First-principles data

DFT (r2SCAN) run on Ti4AlGaO2 (space group P-3m1), superlattice period 2 + 2 finished: volume per atom = 13 Å3/atom
r²SCAN+rVV10 run on Sn2Ge2SSe3 (space group Pm), 4 + 4 superlattice finished: CBM effective mass = 0.29 mₑ
PET-MAD-S 1.6+D3(BJ) (machine-learned potential) run on ZnCdAs4 (space group P2221), 2 + 2 superlattice finished: bulk modulus = 48 GPa
PET-OMat-S (machine-learned potential) run on Co2TiSi2 (space group I4/mmm) finished: arithmetic mean of the Voigt and Reuss shear moduli = 74.62 GPa, Hill-averaged Young's modulus = 195.9 GPa, elastic modulus C11 = 248.8 GPa, elastic modulus C12 = 135.7 GPa, elastic modulus C13 = 124.8 GPa, elastic modulus C33 = 302.1 GPa
OFR2 run on ZrTiMo2Mg2C2 (space group P3m1), superlattice period 2 + 2 (remark: doubtful: it includes the strain energy of another functional's geometry) finished: enthalpy of formation = -0.3 eV/atom
optB88-vdW run on CuNiZn2Ge (space group P2/c), 2 + 2 superlattice finished: average DOS within approximately ±0.4 eV of the Fermi level = 0.265 states/eV per atom
DFT (r2SCAN) run on Co4PdPtNi6 (space group P3m1), superlattice period 1 + 1 finished: calculated energy gap = 0.0 eV
DFT-LDA run on Zr2PtCo3Ge4 (space group P-4m2) (remark: doubtful: it includes the strain energy of another functional's geometry) finished: enthalpy of formation = -0.6 eV/atom
rVV10 run on HfVSe4 (space group P-3m1) finished: a-axis length = 3.653 Å, c lattice constant = 12.13 Å, ρ_calc = 6.461 g/cc, mean nearest-neighbour (NN) spacing = 2.623 Å, average distance between Se and its 3 nearest neighbours = 2.623 Å
PBEsol+DMFT run on RhCo4 (space group C2/m) finished: long-time d-shell moment in the paramagnet (maximum over sites) = 0.740 Bohr magnetons, max. instantaneous d moment = 1.626 Bohr magnetons, mass enhancement factor = 2.106
DFT-LDA run on FePdNi4 (space group P-3m1), superlattice period 1 + 1 (remark: doubtful: it includes the strain energy of another functional's geometry) finished: enthalpy of formation = 0.1 eV/atom
SevenNet-l3i5 (machine-learned potential) run on RbCu2Cl2I (space group P2_1/m) (remark: doubtful: it relaxed to a cell whose proportions differ from the given one's by over 8%) finished: bulk modulus = 12 GPa
DFT (r2SCAN) run on VRh (space group Cmmm) finished: enthalpy of formation = -0.4 eV/atom
r²SCAN+rVV10 run on NiPtO4 (space group P-3m1), superlattice period 3 + 3 finished: ρ_calc = 8.280 g/cc, mean nearest-neighbour (NN) spacing = 1.958 Å, a-axis length = 2.963 Å, c lattice constant = 25.14 Å, average distance between Ni and its 6 nearest neighbours = 1.916 Å, average distance between Pt and its 6 nearest neighbours = 2.001 Å
PET-OMAD-S (machine-learned potential) run on YPtSiGe (space group C2/m), superlattice period 2 + 2 finished: arithmetic mean of the Voigt and Reuss shear moduli = 36.83 GPa, Hill-averaged Young's modulus = 100.1 GPa, ν_VRH = 0.359, polycrystalline longitudinal sound velocity = 4.391 km s⁻¹, speed of sound (shear waves, polycrystal) = 2.062 km s⁻¹, Debye temperature from elastic wave velocities = 261.5 K
hybrid DFT (HSE06) run on AgPtB (space group P-3m1), superlattice period 4 + 4 finished: average DOS within approximately ±0.4 eV of the Fermi level = 0.331 states/eV per atom
DFT (r2SCAN) run on BaSr2TeSe2 (space group Cc) finished: mh* (harmonic average over directions) = 0.467 mₑ
rSCAN run on MgPbP2 (space group I-42d) finished: mh* (harmonic average over directions) = 0.211 mₑ
DFT (PBEsol) run on ScNbO4 (space group P2_12_12) finished: orientationally averaged electronic relative permittivity εr,∞ = 5.969, isotropically averaged refractive index n(λ → ∞) = 2.443
DFT-LDA run on alpha-Cr finished: volume per atom = 11 Å3/atom [experiment: volume = 11.99 Å³/atom (diffraction)]
hybrid DFT (HSE06) run on Zr8TeSe2S (space group Cm), superlattice period 1 + 1 finished: enthalpy of formation = -1.0 eV/atom
TM run on HfZrB4 (space group P6/mmm), 1 + 1 superlattice finished: volume per atom = 10 Å3/atom
hybrid DFT (HSE06) run on TaWAs2 (space group Pmc2_1), superlattice period 1 + 1 finished: average DOS within approximately ±0.4 eV of the Fermi level = 0.304 states/eV per atom
DFT (PBEsol) run on Zr8Cu2AsP (space group P4/m), superlattice period 2 + 2 finished: volume per atom = 19 Å3/atom